DFT-LDA run on hexagonal YMg6Ca [P-6m2] finished: average DOS within approximately ±0.2 eV of the Fermi level = 0.711 states/eV per atom
rSCAN run on orthorhombic Ga3AlRh4Y2 [Amm2] (remark: doubtful: it includes the strain energy of another functional's geometry) finished: ΔH_f = -0.91 eV/atom
r2SCAN meta-GGA run on monoclinic In4NSb2As [Cm] finished: mean nearest-neighbour (NN) distance of antimony for a coordination number of 4 = 2.819 Å
DFT (PBEsol) run on trigonal Al2Nb3Ti3C4 [P3m1] finished: average DOS within approximately ±0.4 eV of the Fermi level = 0.327 states/eV per atom, G_H = 135.2 GPa, Young's modulus (Voigt–Reuss–Hill average) = 328.6 GPa, elastic stiffness constant C11 = 368.0 GPa, elastic stiffness constant C12 = 98.46 GPa, elastic stiffness constant C13 = 116.6 GPa
SevenNet-0+D3(BJ) (machine-learned potential) run on cubic BiRuZrLi [F-43m] finished: lowest zone-center optical phonon frequency (negative if imaginary) = 105.4 1/cm
DFT (PBEsol) run on cubic ZnNiCoZr [F-43m], -0.5% uniaxial deformation along [111] finished: lowest zone-center optical phonon frequency (negative if imaginary) = 159.3 1/cm
vdW-DF3-opt2 run on epsilon-tantalum(III) nitride [P-62m], under 8 GPa finished: cell volume per atom = 11.1 Å³/atom; vs measured: TaN (P-62m) at ambient pressure: volume = 11.34 Å³/atom (diffraction)
HLE17 run on Y2InSbO7 [Ama2] finished: calculated band gap E_g = 3.25 eV; vs measured: Y2InSbO7 (pyrochlore, Fd-3m): optical gap = 2.62 eV
HSE06 hybrid DFT run on trigonal Ge3Si [P3m1], (0001)-plane biaxial strain: +2% finished: calculated min. direct gap = 0.265 eV
r2SCAN meta-GGA run on TaRhAu2 [P4/mmm] finished: cell volume per atom = 16.4 Å³/atom
DFT (PBEsol) run on tetragonal MoRb2Cl4Br2 [I4/mmm], using the Cs2MoCl4Br2 cell parameters (remark: without LO-TO splitting) finished: ω_max(Γ) = 313 1/cm
HSE06 hybrid DFT run on trigonal RuSrTeO6 [P312] finished: ΔH_f = -1.60 eV/atom
DFT (PBEsol) run on tetragonal PdPtRhNb [I-4m2] finished: ΔH_f = -0.56 eV/atom
PET-OMAD-S (machine-learned potential) run on tetragonal La2Cd2Sb2N [I4/mmm] finished: elastic stiffness constant C44 = 3.32 GPa, Voigt-Reuss-Hill Poisson ratio ν_VRH = 0.394, longitudinal acoustic velocity (polycrystalline average) = 3.372 km s⁻¹, isotropic aggregate V_S = 1.412 km s⁻¹, Debye temperature (elastic) = 163.1 K
HSE06 hybrid DFT run on NaN3 [C2/m] finished: calculated min. direct gap = 5.848 eV
HSE06 hybrid DFT run on Sc2NiAl [P4/mmm] finished: calculated band gap E_g = 0.00 eV